Simulation summary

- ordered MgGe₂TeS₀.₅Se₁.₅ (No. 8): PET-OMAD-S (machine-learned potential) (remark: doubtful: the cell and its end members may not have kept one structure) mixing energy relative to Mg₂Ge₄S₃Se₃ and Mg₂Ge₄Te₃Se₃ in the Cm structure -8.007 meV/atom
- HgS (No. 59): GGA-PBEsol ρ 6.930 g/cc, average nearest-neighbor distance 2.516 Å, lattice parameter a 4.182 Å, b-axis lattice constant 12.94 Å, length of lattice vector c 6.183 Å, average of the 4 shortest interatomic distances from the S site 2.560 Å [measured: HgS (cinnabar, P3121): density 8.12 g/cm³ (293 K)]
- hexagonal MoP: MS2 mean atomic volume 14 A^3/atom [measured: volume 14.35 Å³/atom (diffraction)]
- ordered Cd₀.₂Zn₀.₈Te₀.₈S₀.₂ (No. 82): GGA-PBEsol (remark: without LO-TO splitting) highest-frequency Γ mode without LO–TO splitting 283 cm^-1
- Y₂RhAuAl₄ (No. 38): PET-OMAD-S (machine-learned potential) formation energy from the elements -0.8 eV/atom
- TaNi₂Si₂ (No. 139): HSEsol softest optical mode frequency at q = 0 (negative if unstable) 140.3 cm^-1
- 10H-SiC (No. 156), +1% (101̄0) biaxial strain, out-of-plane dimension fixed: optB86b-vdW calculated Eg 1.9 eV [measured: unstrained SiC (6H, P63mc): band gap 3.05 eV (298 K)]
- BiBr3 (C2/m): rVV10 mean atomic volume 36 A^3/atom [measured: volume 36.37 Å³/atom (diffraction)]
- LiZrIrSi (F-43m): PET-MAD-S 1.6 (machine-learned potential) polycrystalline longitudinal elastic wave velocity vl 5.125 km s⁻¹, polycrystalline transverse sound velocity 2.663 km s⁻¹, elastic Debye temperature θD 360.7 K
- ordered Mg₀.₅Cd₀.₅Te₀.₂₅S₀.₇₅ (No. 8): GGA-PBEsol (remark: doubtful) ε∞ (isotropic average) 5.711, isotropically averaged refractive index n(λ → ∞) 2.390
- ordered RuGe₀.₂₅Si₀.₇₅ (No. 146): rev-vdW-DF2 (remark: doubtful: it includes the strain energy of another functional's geometry) formation energy from the elements -0.5 eV/atom
- WO3 (P-421m), -1.5% biaxial strain in the (001) plane: MACE-MPA-0 (machine-learned potential) E(ε) − E(0) 7.253 meV/atom, mean biaxial stress (tension positive) -6.092 GPa
- RuCuGa₂ (No. 123), using the RuIrGa₂ cell parameters: GGA-PBEsol density of states N(E) averaged over approximately EF ± 0.2 eV 0.486 states/eV per atom, average band velocity magnitude at EF 5.436 10⁵ m/s, direction-averaged Drude plasma frequency 6.013 eV, ab-plane unscreened plasma frequency 6.383 eV, c-axis unscreened plasma energy 5.196 eV, orientationally averaged ρλ figure of merit 9.362 10⁻¹⁶ Ω m²
- ordered Rb₀.₅Li₀.₅Br (No. 71), ε_[100] = +0.75%, uniaxial: DD-r²SCANH calculated Eg 7.3 eV
- WC-type NbN, [112̄0], [0001] shear strain component = +1.2%: optB88-vdW (remark: without LO-TO splitting) highest-frequency Γ mode without LO–TO splitting 522 cm^-1
- CuPt₃ (No. 47): HSE density of states N(E) averaged over approximately EF ± 0.2 eV 0.783 states/eV per atom, average band velocity magnitude at EF 5.501 10⁵ m/s
- AgCNS (No. 160): r²SCAN (remark: without LO-TO splitting) highest-frequency Γ mode without LO–TO splitting 2232 cm^-1 [measured: AgCNS (C2/c): highest zone-centre phonon 2150 cm⁻¹ (powder, Raman)]
- In₅Sn (No. 65): LDA (remark: doubtful) density of states N(E) averaged over approximately EF ± 0.2 eV 0.427 states/eV per atom
- ZrSi (No. 225): GGA-PBEsol electron-phonon resistivity at 300 K 33 μΩ cm [measured: ZrSi (B27, Pnma): resistivity 49.4 μΩ cm]
- LaLuTa₂O₈ (No. 5): MACE-MPA-0 (machine-learned potential) formation energy from the elements -3.4 eV/atom
- VInF₃ (No. 221): PBEsol+SOC max. atomic spin moment ms 2.605 μ_B, maximum absolute m_orb over all atomic sites 0.040 μ_B
- ordered Al₀.₅Ga₀.₅N (No. 115): GGA-PBEsol ρ 4.743 g/cc, average nearest-neighbor distance 1.914 Å, lattice parameter a 3.141 Å, length of lattice vector c 8.851 Å, average of the 4 shortest interatomic distances from the Ga site 1.943 Å
- In3AlBi4 (R3m): HISS mean atomic volume 36 A^3/atom
- Na₂AcYS₄ (No. 10), under 6 GPa pressure: HSE (remark: without LO-TO splitting) highest-frequency Γ mode without LO–TO splitting 302 cm^-1